First-principles data

GGA-PBEsol run on wurtzite CdS in P63mc, at 1.5 GPa finished: C13 = 53.05 GPa, C33 = 101.1 GPa, C44 = 13.98 GPa, Hill-averaged Poisson ratio = 0.391, speed of sound (longitudinal, polycrystalline) = 4.265 km/s, aggregate shear-wave velocity VS = 1.806 km/s; vs lab value: CdS (P63mc) at ambient pressure: C13 46.2 GPa (single crystal, 298 K); CdS (hexagonal, P63mc) at ambient pressure: C33 93.61 GPa (single crystal, 298 K), Poisson's ratio 0.38 (293 K, polycrystal average from single-crystal data); CdS (hexagonal, point group 6mm, P63mc) at ambient pressure: transverse speed of sound 1800 m/s (single crystal, shear mode); CdS (wurtzite, P63mc) at ambient pressure: C44 15.04 GPa, longitudinal speed of sound 4.24 km/s
GGA-PBEsol run on PdTe2 in P-3m1 finished: C13 = 48.35 GPa, C33 = 82.90 GPa, C44 = 32.57 GPa, Hill-averaged Poisson ratio = 0.306, speed of sound (longitudinal, polycrystalline) = 3.634 km/s, aggregate shear-wave velocity VS = 1.920 km/s
GGA-PBEsol run on CdGeN2 in R-3m, no. 166 finished: C13 = 98.78 GPa, C33 = 359.9 GPa, C44 = 46.39 GPa, Hill-averaged Poisson ratio = 0.309, speed of sound (longitudinal, polycrystalline) = 6.090 km/s, aggregate shear-wave velocity VS = 3.200 km/s
GGA-PBEsol run on MgCdSe2 in P3m1, no. 156 finished: C13 = 36.19 GPa, C33 = 75.63 GPa, C44 = 12.72 GPa, Hill-averaged Poisson ratio = 0.367, speed of sound (longitudinal, polycrystalline) = 3.918 km/s, aggregate shear-wave velocity VS = 1.794 km/s
GGA-PBEsol run on Ti2RuCu in P4/mmm, no. 123 finished: C13 = 145.2 GPa, C33 = 218.1 GPa, C44 = 70.30 GPa, isotropically averaged Drude plasma energy = 4.305 eV, free-carrier plasma energy in the ab plane = 4.172 eV, ħω_p,c = 4.558 eV
r²SCAN run on WMoC in P3m1, no. 156 finished: C13 = 229.9 GPa, C33 = 533.0 GPa, C44 = 154.1 GPa, isotropically averaged Drude plasma energy = 6.795 eV, free-carrier plasma energy in the ab plane = 6.239 eV, ħω_p,c = 7.789 eV
GGA-PBEsol run on L10 AuCu in P4/mmm, no. 123, at 9 GPa finished: C13 = 208.4 GPa, C33 = 225.7 GPa, C44 = 95.43 GPa, Hill-averaged Poisson ratio = 0.401, speed of sound (longitudinal, polycrystalline) = 4.187 km/s, aggregate shear-wave velocity VS = 1.701 km/s
GGA-PBEsol run on InAlN2 in R3m, no. 160, -1.5% biaxial strain in the (0001) plane finished: C13 = 96.97 GPa, C33 = 372.4 GPa, C44 = 58.26 GPa, strain energy = 6.308 meV per atom, average in-plane stress (σxx + σyy)/2 (tensile > 0) = -5.269 GPa, Hill-averaged Poisson ratio = 0.313
r²SCAN run on RuAu in P-6m2, no. 187 finished: C13 = 169.0 GPa, C33 = 309.0 GPa, C44 = 48.85 GPa, isotropically averaged Drude plasma energy = 6.476 eV, free-carrier plasma energy in the ab plane = 6.326 eV, ħω_p,c = 6.766 eV
LDA run on chalcopyrite LiGaSe2 finished: C13 = 38.17 GPa, C33 = 58.68 GPa, C44 = 27.17 GPa, Hill-averaged Poisson ratio = 0.319, speed of sound (longitudinal, polycrystalline) = 3.905 km/s, aggregate shear-wave velocity VS = 2.014 km/s
GGA-PBEsol run on omega-Ti finished: C13 = 58.33 GPa, C33 = 259.3 GPa, C44 = 56.21 GPa, Hill-averaged Poisson ratio = 0.274, speed of sound (longitudinal, polycrystalline) = 6.515 km/s, aggregate shear-wave velocity VS = 3.633 km/s; vs lab value: C13 60.8 GPa (300 K, measured polycrystal stiffness), C33 228.4 GPa (300 K, measured polycrystal stiffness), C44 70.5 GPa (300 K, measured polycrystal stiffness); Ti (P63/mmc): transverse speed of sound 3.1 km/s (iodide titanium crystal bar); Ti (hcp, P63/mmc): Poisson's ratio 0.34; Ti (phase not stated): longitudinal speed of sound 6070 m/s (polycrystal, 293 K, isotropic, unbounded solid)
GGA-PBEsol run on YPS4 in I-4, no. 82 finished: C13 = 20.14 GPa, C33 = 36.29 GPa, C44 = 17.92 GPa, Hill-averaged Poisson ratio = 0.264, speed of sound (longitudinal, polycrystalline) = 4.127 km/s, aggregate shear-wave velocity VS = 2.338 km/s
GGA-PBEsol run on MoCo2Ag in P4/mmm, no. 123 finished: C13 = 212.3 GPa, C33 = 298.0 GPa, C44 = 102.2 GPa, Hill-averaged Poisson ratio = 0.347, speed of sound (longitudinal, polycrystalline) = 5.744 km/s, aggregate shear-wave velocity VS = 2.780 km/s
GGA-PBEsol run on AlB2-type YB2 in P6/mmm, at 4 GPa finished: C13 = 99.73 GPa, C33 = 374.1 GPa, C44 = 182.5 GPa, Hill-averaged Poisson ratio = 0.153, speed of sound (longitudinal, polycrystalline) = 8.855 km/s, aggregate shear-wave velocity VS = 5.667 km/s
GGA-PBEsol run on TiSiC2 in P-4m2, no. 115 finished: C13 = 139.3 GPa, C33 = 300.3 GPa, C44 = 47.15 GPa, Hill-averaged Poisson ratio = 0.364, speed of sound (longitudinal, polycrystalline) = 8.645 km/s, aggregate shear-wave velocity VS = 3.994 km/s
GGA-PBEsol run on AgAl3 in I4/mmm, no. 139 finished: C13 = 54.33 GPa, C33 = 164.7 GPa, C44 = 15.68 GPa, isotropically averaged Drude plasma energy = 10.14 eV, free-carrier plasma energy in the ab plane = 10.32 eV, ħω_p,c = 9.769 eV
LDA run on Al4P3As in R3m, no. 160 finished: C13 = 46.25 GPa, C33 = 165.9 GPa, C44 = 40.35 GPa, Hill-averaged Poisson ratio = 0.274, HV (empirical estimate) = 6.924 GPa, speed of sound (longitudinal, polycrystalline) = 7.281 km/s
GGA-PBEsol run on L10 PtZn in P4/mmm, no. 123 finished: C13 = 173.9 GPa, C33 = 241.8 GPa, C44 = 90.44 GPa, isotropically averaged Drude plasma energy = 7.520 eV, free-carrier plasma energy in the ab plane = 6.754 eV, ħω_p,c = 8.854 eV
GGA-PBEsol run on TaMoC2 in P-3m1 finished: C13 = 259.5 GPa, C33 = 667.6 GPa, C44 = 235.8 GPa, Hill-averaged Poisson ratio = 0.248, speed of sound (longitudinal, polycrystalline) = 7.265 km/s, aggregate shear-wave velocity VS = 4.206 km/s
GGA-PBEsol run on ScInN2 in R-3m, no. 166 finished: C13 = 102.1 GPa, C33 = 359.8 GPa, C44 = 85.16 GPa, Hill-averaged Poisson ratio = 0.264, speed of sound (longitudinal, polycrystalline) = 7.215 km/s, aggregate shear-wave velocity VS = 4.085 km/s
GGA-PBEsol run on TiAgIr2 in P4/mmm, no. 123 finished: C13 = 202.9 GPa, C33 = 349.1 GPa, C44 = 150.1 GPa, isotropically averaged Drude plasma energy = 4.314 eV, free-carrier plasma energy in the ab plane = 4.630 eV, ħω_p,c = 3.600 eV
GGA-PBEsol run on TaSiC2 in P3m1, no. 156 finished: C13 = 118.7 GPa, C33 = 392.8 GPa, C44 = 68.57 GPa, Hill-averaged Poisson ratio = 0.293, speed of sound (longitudinal, polycrystalline) = 6.560 km/s, aggregate shear-wave velocity VS = 3.552 km/s
GGA-PBEsol run on GaAlN2 in P3m1, +2.4% biaxial strain in the (0001) plane finished: C13 = 86.28 GPa, C33 = 326.3 GPa, C44 = 101.8 GPa, strain energy = 16.10 meV per atom, average in-plane stress (σxx + σyy)/2 (tensile > 0) = 9.708 GPa, Hill-averaged Poisson ratio = 0.233
r²SCAN run on RuAgRh2 in P3m1 finished: C13 = 144.2 GPa, C33 = 324.4 GPa, C44 = 46.33 GPa, isotropically averaged Drude plasma energy = 5.819 eV, free-carrier plasma energy in the ab plane = 6.483 eV, ħω_p,c = 4.185 eV